{"compound": "rock-salt indium mononitride", "method": "DFT-LDA", "mean atomic volume [A^3/atom]": 12.3, "experimental value": "InN (P63mc): volume = 15.39 Å³/atom (diffraction)"}
{"compound": "RbGeBi", "space_group": "P6₃mc", "method": "PET-OMat-S (machine-learned potential)", "mean atomic volume [A^3/atom]": 37.8}
{"compound": "YNiCuZn", "space_group": "R3m", "method": "r²SCAN", "mean atomic volume [A^3/atom]": 16.9}
{"compound": "Hf₅C₄As", "space_group": "Immm", "method": "r²SCAN", "mean atomic volume [A^3/atom]": 13.9}
{"compound": "Be₄OsGe", "space_group": "F-43m", "method": "r²SCAN", "mean atomic volume [A^3/atom]": 9.6}
{"compound": "Mn₂FeCo", "space_group": "Imm2", "method": "MEAM (force field)", "mean atomic volume [A^3/atom]": 11.7}
{"compound": "PbCu₂SiTe₄", "space_group": "I222", "method": "r²SCAN", "mean atomic volume [A^3/atom]": 28.7}
{"compound": "Yb2AgAuIn4", "space_group": "Amm2", "method": "GGA-PBEsol", "mean atomic volume [A^3/atom]": 22.7}
{"compound": "CsSrCO₃F", "space_group": "P-6m2", "system": "-2% biaxial strain in the (11-20) plane", "method": "r²SCAN", "mean atomic volume [A^3/atom]": 17.2}
{"compound": "Ti3PO2", "space_group": "P-3m1", "method": "r²SCAN+rVV10", "mean atomic volume [A^3/atom]": 11.5}
{"compound": "CTe₂ (carbon ditelluride)", "space_group": "P4₂/mnm", "method": "optB88-vdW", "mean atomic volume [A^3/atom]": 37.0}
{"compound": "L12 FePd₃", "system": "at 7.5 GPa", "method": "r²SCAN", "mean atomic volume [A^3/atom]": 13.9}